Calculated properties

| Formula | Functional | Atomic volume [Å^3/atom] | measured |
|---|---|---|---|
| B3 zinc monoxide | rev-vdW-DF2 | 12.1 | ZnO (P63mc): volume = 11.90 Å³/atom (298 K, diffraction) |